According to HSE06+D3(BJ), a sheet of ZrSnTe4 in Cmc21 (1 layer) has a calculated Eg (direct) of 1.368 eV.

At the HSEsol level, Be1 K4 P2 in R-3m shows a calculated Eg (direct) of 1.771 eV.

According to r2SCAN, the (010) surface of Y2SSe2 in Immm (11.2 Å film) has a calculated Eg (direct) of 1.781 eV.

According to HSE06, Mo1 N3 Y1 in P2_1/m has a calculated Eg (direct) of 2.332 eV.

At the HSE06 level, a (100)-oriented Ba3 Ge1 O1 surface in Pnma (slab thickness = 7.5 Å) shows a calculated Eg (direct) of 0.321 eV. Experiment gives Ba3 Ge1 O1 (Pnma) an optical gap of 0.58 eV (at an unstated temperature, by diffuse reflectance, on a polycrystal).

According to HSE06, the (100) surface of α-TeO2 in P41212 (9.7 Å film) has a calculated Eg (direct) of 4.063 eV. When bulk TeO2 (alpha-TeO2 (paratellurite), P41212) is measured, the smallest direct gap is 3.79 eV (powder, diffuse reflectance spectroscopy).

At the PBEsol+D3(BJ) level, a (001)-oriented antiferroelectric potassium cyanide surface (slab thickness = 15.8 Å) shows a calculated Eg (direct) of 4.810 eV.

According to HSE06, a (100) film of RbCaSb (about 11 Å thick, with Ba for the outermost Ca) has a calculated Eg (direct) of 1.412 eV.